Computed values

| Crystal | Space group | Case | experiment | Theory | Mean atomic volume [A^3/atom] |
|---|---|---|---|---|---|
| Y4Ta3NbO16 | C2, no. 5 | - | - | r2SCAN | 12.3 |
| NbNO2F6 | C2/m, no. 12 | - | - | rev-vdW-DF2 | 13.8 |
| Co9AgCu2 | P-1, no. 2 | P-1 chemical order, 50% hetero-pairs | - | MACE-MPA-0 (machine-learned potential) | 11.7 |
| Cu5Fe | Cmmm, no. 65 | - | - | PET-OMat-S (machine-learned potential) | 11.9 |
| LaZrNbO6 | P-31c, no. 163 | - | - | HSE06 | 14.3 |
| In3AsS3 | Cm, no. 8 | - | - | r2SCAN | 28.1 |
| ZrNH | P4/nmm, no. 129 | - | - | r2SCAN | 11.7 |
| Pb4SSe2Te | C2/m, no. 12 | biaxial ε_∥ = -0.75%, (001) plane | - | PBEsol | 28.6 |
| KLa2NbO6 | C2/m, no. 12 | - | - | PBEsol | 15.4 |
| SrCu4Sn2 | I4/mcm, no. 140 | biaxial ε_∥ = +1.2%, (001) plane | - | PBEsol | 18.3 |
| LiSeAsS | Cm, no. 8 | biaxial ε_∥ = +0.5%, (100) plane | - | PET-OMat-S (machine-learned potential) | 21.1 |
| MgHfPd2 | Fm-3m, no. 225 | - | - | SCAN | 16.5 |
| O | P41212 | - | - | PBEsol+D3 | 15.6 |
| SnPtS4 | P3m1, no. 156 | biaxial ε_∥ = -2%, (0001) plane | - | rev-vdW-DF2 | 20.7 |
| Ca2Ag8BiSb | P-4m2, no. 115 | - | - | PBEsol | 20.5 |
| C17H15NO4 | P1, no. 1 | biaxial ε_∥ = -1%, (001) plane | unstrained C17H15NO4 (P1): volume 10.02 Å³/atom (293 K, diffraction) | PET-MAD-S 1.6+D3(BJ) (machine-learned potential) | 9.3 |